First-principles data

FeNi$_{3}$B$_{4}$ in #8 was studied in MACE-MPA-0 (machine-learned potential), where its average volume per atom equals 7.9 Å3/atom. MnInAl in Fmmm was studied in DFT (PBEsol), where its enthalpy of formation equals 0.01 eV per atom. Within DFT (r2SCAN), Ga$_{3}$SbN$_{4}$ in #8 is found to have a hole effective mass (harmonic mean over directions) of 0.883 m_e. ordered Mg$_{0.5}$Zn$_{0.5}$O in #166 was studied in DFT (PBE) (remark: doubtful), where its c-axis lattice parameter equals 14.81 Å. In experiments on CuAl0.5Ga0.5O2 (alloy, R-3m), the band gap is 2.84 eV (optical absorption). Within hybrid DFT (HSE06), Cu$_{2}$GaAlO$_{4}$ in #10 is found to have a computed E$_{g}$ of 3.00 eV. Within DFT-LDA, HfNbTi$_{2}$O$_{8}$ in #89 (remark: doubtful: it includes the strain energy of another functional's geometry) is found to have an enthalpy of formation of -3.38 eV per atom. Within SevenNet-0 (machine-learned potential), MnFe$_{3}$Ni$_{12}$ in #123 (-0.8% biaxial strain in the (001) plane) is found to have a total energy per atom referenced to zero strain of 0.753 meV/atom and a mean biaxial stress (tension positive) of -1.331 GPa. Within PBE+U, NiTi$_{2}$P$_{2}$O$_{10}$ in #14 is found to have a largest single-site spin moment (m$_{max}$) of 1.800 Bohr magnetons.